Sc4RhIn3 (space group Im-3m) | r²SCAN | G-modulus 42 GPa | elastic modulus (E) 110 GPa
ZrVGe (space group I4/mmm) | GGA-PBEsol | G-modulus 78 GPa | elastic modulus (E) 200 GPa
Li4Tb3Sn4 (space group Immm) | r²SCAN | G-modulus 40 GPa | elastic modulus (E) 96 GPa
ordered ZrGe0.125Si0.875 (space group P-1) | r²SCAN | G-modulus 95 GPa | elastic modulus (E) 235 GPa
BaSrAuGe3 (space group Fmmm) | r²SCAN | G-modulus 37 GPa | elastic modulus (E) 92 GPa
LiIrAl2 (space group Fm-3m) | r²SCAN | G-modulus 68 GPa | elastic modulus (E) 177 GPa
Pd6Ag3Ge (space group P21/m) | r²SCAN | G-modulus 38 GPa | elastic modulus (E) 104 GPa
MgHfIr2 (space group Fm-3m) | r²SCAN | G-modulus 108 GPa | elastic modulus (E) 276 GPa
Ca2Pd3Cu (space group R-3m) | r²SCAN | G-modulus 39 GPa | elastic modulus (E) 104 GPa
Na5Hf2F13 (space group C2/m) | r²SCAN | G-modulus 24 GPa | elastic modulus (E) 63 GPa
HfMoO4 (space group C2/m) | r²SCAN+U | G-modulus 101 GPa | elastic modulus (E) 264 GPa
LaYTi2O6 (space group Pmc21) | r²SCAN+U | G-modulus 68 GPa | elastic modulus (E) 181 GPa
HfZr4C4 (space group I4/m) | r²SCAN | G-modulus 141 GPa | elastic modulus (E) 340 GPa
Pd2GaTe (space group Pmc21) | r²SCAN | G-modulus 24 GPa | elastic modulus (E) 67 GPa
SrLa3Ru (space group Cmmm) | r²SCAN | G-modulus 13 GPa | elastic modulus (E) 35 GPa
Fe4Co (space group C2/m) | r²SCAN | G-modulus 86 GPa | elastic modulus (E) 223 GPa
Ba3Ta4O12 (space group Im-3m) | r²SCAN | G-modulus 120 GPa | elastic modulus (E) 301 GPa
Nb3N2 (space group R-3c) | r²SCAN+rVV10 | G-modulus 133 GPa | elastic modulus (E) 345 GPa
DyAg5Al7 (space group Imm2) | r²SCAN | G-modulus 55 GPa | elastic modulus (E) 140 GPa
CaNi2Si (space group P63/mmc) | DFT-LDA | G-modulus 46 GPa | elastic modulus (E) 118 GPa
ordered Hf2.5Zr2.5Ga3 (space group Amm2) | r²SCAN | G-modulus 76 GPa | elastic modulus (E) 188 GPa
Zn2GeO4 (space group Pnma) | r²SCAN | G-modulus 32 GPa | elastic modulus (E) 83 GPa
BaInSb (space group Pnma) | r²SCAN+rVV10 | G-modulus 18 GPa | elastic modulus (E) 46 GPa
LiCr(PO4)F (space group P-1) | r²SCAN+U | G-modulus 60 GPa | elastic modulus (E) 149 GPa
Y4SiC2 (space group Cmcm) | r²SCAN+rVV10 | G-modulus 60 GPa | elastic modulus (E) 148 GPa
orthorhombic ZnSb (space group Pbca) | r²SCAN | G-modulus 35 GPa | elastic modulus (E) 87 GPa; vs experiment: shear modulus = 32.16 GPa (single crystal, 300 K, Hill average of ultrasonic elastic constants), Young's modulus = 80.6 GPa (single crystal, 300 K, Hill average of ultrasonic elastic constants)
Ag2HgSnTe2S2 (space group P1) | r²SCAN+rVV10 | G-modulus 12 GPa | elastic modulus (E) 34 GPa
Ag2Al5 (space group R-3m) | r²SCAN | G-modulus 34 GPa | elastic modulus (E) 91 GPa
TiGeSi (space group C2/c) | r²SCAN | G-modulus 106 GPa | elastic modulus (E) 251 GPa
La2FeSn4 (space group Amm2) | r²SCAN | G-modulus 35 GPa | elastic modulus (E) 88 GPa
Ruddlesden-Popper Sr3Fe2O6 | r²SCAN | G-modulus 61 GPa | elastic modulus (E) 155 GPa
Ba3GeO5 (space group I4/mcm) | r²SCAN+rVV10 | G-modulus 42 GPa | elastic modulus (E) 107 GPa